GGA-PBEsol predicts that W3V2TiN6 [Imm2] (remark: doubtful: it includes the strain energy of another functional's geometry) has an energy of mixing from VWN2 and TiWN2 in the Imm2 structure of -1.344 meV/atom.

LDA predicts that NbMnBr6 [P-31m] (remark: doubtful: it includes the strain energy of another functional's geometry) has a formation energy of -1.1 eV/atom.

GGA-PBE predicts that Nd_Ce in CeB6 (cerium hexaboride) [Pm-3m] (1 in 4) has a density of states within about 0.4 eV of the Fermi level of 0.752 states/eV per atom and a largest spin moment on one atom of 3.105 μB.

HSE predicts that the (110) facet of PtCs2H3F3 [Fmm2] (12.4 Å film) has an electron affinity of 2.4 eV.

rVV10 gives Bi2Sb2Se3Te3 [R3m] a lattice constant a of 4.307 Å and a lattice constant c of 59.75 Å.

MACE-MPA-0 (machine-learned potential) gives MnFeNi [P3m1] a formation energy of 0.1 eV/atom.

PET-OMat-S+D3(BJ) (machine-learned potential) gives ordered MgSn0.5Si0.25Ge0.25N2 [P1] a bulk modulus of 140 GPa.

PBE+D3(BJ) gives an atomically thin sheet of ZrSSe [P-3m1] (2 layers) a cleavage energy of 0.4 J/m2.

MACE-MPA-0 (machine-learned potential) predicts that rhombohedral diindium trioxide has a volume of 13 Å³/atom. In the lab, In2O3 (R-3c) shows a volume of 12.61 Å³/atom (diffraction).

GGA-PBEsol gives the (001) facet of rock-salt titanium(IV) carbide (17.2 Å film) a density of states within about 0.2 eV of the Fermi level of 0.141 states/eV per atom.

GGA-PBE gives Sb_Te (site 4 of 8) in ordered W0.5Mo0.5Te2 [Pm] (1 in 16) (remark: doubtful: it includes the strain energy of another functional's geometry) a substitution energy of 0.8 eV.

GGA-PBE predicts that the (100) facet of NiTiSi2 [Pmn21] (3.8 Å film) has a mean distance to the nearest neighbour of 2.380 Å, a distance between the film's outermost nuclei of 2.291 Å and a shortest distance between two atoms of 2.293 Å.

PBE+D3(BJ) gives BiSb3S3Te3 [Cm] a formation energy of -0.2 eV/atom.

MACE-MPA-0+D3(BJ) (machine-learned potential) predicts that the (010) facet of HfAgRbTe3 [P21/m] (12.5 Å film) has a surface energy of 0.5 J/m2.

r²SCAN+D3(BJ) predicts that TiMo2ReS8 [Pmm2] has a theoretical band gap of 0.0 eV.

LDA predicts that the (010) surface of InAl4As4Sb [Imm2] (4.1 Å film) has a mean distance to the nearest neighbour of 2.430 Å, a distance between the film's outermost nuclei of 3.136 Å and a shortest distance between two atoms of 2.375 Å.